Simulation summary

formula  space group  system  functional  remark  calculated widest band gap in the vicinity of the Fermi level [eV]  calculated E_LUMO − E_HOMO [eV]  observed
InGaSSe  P3m1  Cl substituting for S (next to 3 In), 1 in 8  revPBE+D3(BJ)  doubtful: the moment doesn't fit the electron count, so bands are partly filled on this k-mesh  0.434  0.000  -
ZnGa2Se4  I-4  ε_biaxial = +3%, strain plane (001)  HSE06 hybrid DFT  -  2.166  2.166  unstrained ZnGa2Se4 (defect chalcopyrite, I-4): band gap 2.2 eV (298 K, approximate)
Zn6Te5Se  P31m  neutral Zn monovacancy (site 3 of 3), cell size N_atoms = 36  rev-vdW-DF2  -  1.002  0.000  -
HfZrN2F2  P-4m2  -  HSE06@PBE  -  5.109  5.109  -
orthorhombic SrHfO3  Pnma  -  HSE06@PBE  -  6.076  6.076  SrHfO3 (Pnma): band gap 6.1 eV (film, spectroscopic ellipsometry)
SiGe  Cm  neutral H at an interstitial site, cell size N_atoms = 32  r2SCAN meta-GGA  -  0.501  0.000  Si0.5Ge0.5 (alloy, amorphous): optical gap 1.45 eV (film, hydrogenated a-Si,Ge:H, about 50 at.% Ge, glow discharge, Tauc plot)
rhombohedral BaTiO3  -  neutral Ba monovacancy, cell size N_atoms = 35  GGA-PBEsol  doubtful: the moment doesn't fit the electron count, so bands are partly filled on this k-mesh  2.257  0.000  undoped BaTiO3 (perovskite, P4mm): band gap 3.3 eV (approximate)
Bi3SbS3Te3  -  neutral S vacancy (next to 5 Bi and 1 Sb) in a sheet, 20-atom cell  r2SCAN meta-GGA  -  0.681  0.431  -
WMoS4  P-6m2  Sb substituting for W, 1 in 4  r²SCAN+rVV10  -  0.433  0.000  undoped WMoS4 (alloy, P63/mmc): band gap 1.4 eV (photoluminescence at ambient conditions)
AlBNP  P-6m2  -  HSE03  -  1.075  1.075  -
GaAl2B3N6  P3m1  Ge dopant on a B site (site 2 of 3), substituted fraction x = 1/12  r2SCAN meta-GGA  doubtful: the moment doesn't fit the electron count, so bands are partly filled on this k-mesh  1.647  0.000  -
NbVO5  Cc  -  r2SCAN meta-GGA  -  2.432  2.432  -